With HSEsol, we obtain for a (100) thin film of Fe2Co3Ni2 (≈8-Å-thick layer with the outermost Fe substituted by Cu, indices in the ordered crystal's lattice basis) a calculated band gap Eg of 0.00 eV.
Measurements on undoped InGaS3 (P61) find a band gap of 2.73 eV (imaging spectroscopic ellipsometry). With PBEsol, we obtain for a substitutional Zn impurity at the Ga site (Zn_Ga) in InGaS3 (P61, no. 169) (1 out of 6) a calculated largest energy gap near the Fermi level of 1.928 eV and a calculated E_LUMO − E_HOMO of 0.000 eV.
With r2SCAN+rVV10, we obtain for Ag substituting for Mn (next to 4 Al and 4 Mn) in Mn2CoAl (F-43m) (25% Ag) a total magnetization of the cell of 13.99 Bohr magnetons and a maximum spin magnetic moment on a single atom of 3.745 Bohr magnetons.
Experimentally, CrCl3 (2D monolayer of edge-sharing CrCl6 octahedra, R-3) has a band gap of 2.68 eV (monolayer, film, 4.3 K, scanning tunnelling spectroscopy). Calculations on a two-dimensional crystal of rhombohedral chromium trichloride (layer count 2) with HSE06 yield a calculated band gap Eg of 3.93 eV.
Calculations on Bi substituting for Si in Lu2Si2O7 (C2/m) (1 in 8) with PBEsol yield a total magnetization of the cell of 1 Bohr magnetons and a maximum spin magnetic moment on a single atom of 0.314 Bohr magnetons.
With PBEsol, we obtain for a Zr2Mo3Si4(010) slab (P21/c, no. 14) (thickness t = 6.7 Å) a surface energy of 2.53 J m-2.
With OFR2, we obtain for TaW2Mo8 (C2/m, no. 12) (remark: doubtful: it includes the strain energy of another functional's geometry) a formation energy of -0.05 eV per atom.
Calculations on a substitutional Ga impurity at the Ni site (Ga_Ni) (next to 8 Al, 5 Ni and 1 Ru) in RuCo2Ni3Al6 (Pmm2, no. 25) (1 out of 6) with HSE06 (remark: doubtful: it includes the strain energy of another functional's geometry) yield an energy of substitution of 1.69 eV.
With WC, we obtain for an indium metal(001) slab (P4132, no. 213) (thickness t = 4.0 Å) a N(E) within ~0.2 eV of EF of 0.425 states/eV per atom.
Calculations on a substitutional As impurity at the Fe site (As_Fe) in Heusler FeCo2Ge (1 out of 8) with r2SCAN (remark: doubtful) yield a spin polarization P close to the Fermi level of 14.18 %.
With HSE06, we obtain for La2Pt3Al4Sn (P-4m2, no. 115) a N(E) within ~0.4 eV of EF of 0.470 states/eV per atom.
Calculations on the (001) surface of V2Mo5 (C2/m) (20.4 Å film) with BEEF-vdW yield a work function Φ of 3.94 eV.
With r2SCAN+rVV10, we obtain for a neutral Ag-on-Cr antisite (Ag_Cr) in Ag2NiCr2Se6 (C2/m, no. 12) (33-atom supercell) a N(E) within ~0.4 eV of EF of 0.333 states/eV per atom, a spin polarization P close to the Fermi level of 0.95 %, a total magnetization of the cell of 2.65 Bohr magnetons and a maximum spin magnetic moment on a single atom of 2.984 Bohr magnetons.
With r2SCAN, we obtain for the (11-20) surface of LaIrGe (P63/mmc) (8.5 Å film) a N(E) within ~0.2 eV of EF of 0.553 states/eV per atom.
Calculations on AlInGa6As2Sb6 (Cm, no. 8) with PET-MAD-S 1.6 (machine-learned potential) yield a compression modulus of 51 GPa.
With PBEsol, we obtain for the (110) surface of Nb5Ru (P4/mmm) (4.5 Å film) a surface energy of 2.51 J m-2.
With HSE06, we obtain for a V8W(100) slab (I4/mmm, no. 139) (thickness t = 8.9 Å) a N(E) within ~0.2 eV of EF of 0.761 states/eV per atom.
Calculations on Te substituting for S (site 1 of 3) in Ag3AsS4 (Pmn21) (1 in 16) with r2SCAN yield an energy of substitution of 0.55 eV.
With PBEsol, we obtain for Zr6InBi (Pm-3) a N(E) within ~0.4 eV of EF of 1.244 states/eV per atom.
With HSE06, we obtain for a neutral H interstitial in CoI3 (C2/m) (32-atom cell) a calculated largest energy gap near the Fermi level of 1.394 eV, a calculated E_LUMO − E_HOMO of 1.394 eV, a total magnetization of the cell of 1 Bohr magnetons and a maximum spin magnetic moment on a single atom of 1.005 Bohr magnetons.
With HSE06, we obtain for a Zr5Ru4Ni(110) slab (P4/mmm, no. 123) (thickness t = 4.5 Å) (remark: doubtful) a N(E) within ~0.2 eV of EF of 0.486 states/eV per atom.
Calculations on an AgCuF6(11-20) slab (R-3, no. 148) (thickness t = 5.2 Å) with PBEsol yield an ionisation energy of 9.01 eV.
With MACE-MPA-0 (machine-learned potential), we obtain for La4Pd2Ag5 (P2/m) a modulus of rigidity (Hill average) of 16.04 GPa, an E_Hill of 43.67 GPa, a νH of 0.361, a longitudinal sound velocity vl (polycrystalline) of 3.086 km/s, a polycrystalline transverse sound velocity of 1.437 km/s and a θD^el of 163.9 K.
With r2SCAN+rVV10, we obtain for a Ta3Nb2C5(010) slab (Immm, no. 71) (thickness t = 8.9 Å) a surface energy of 1.94 J m-2.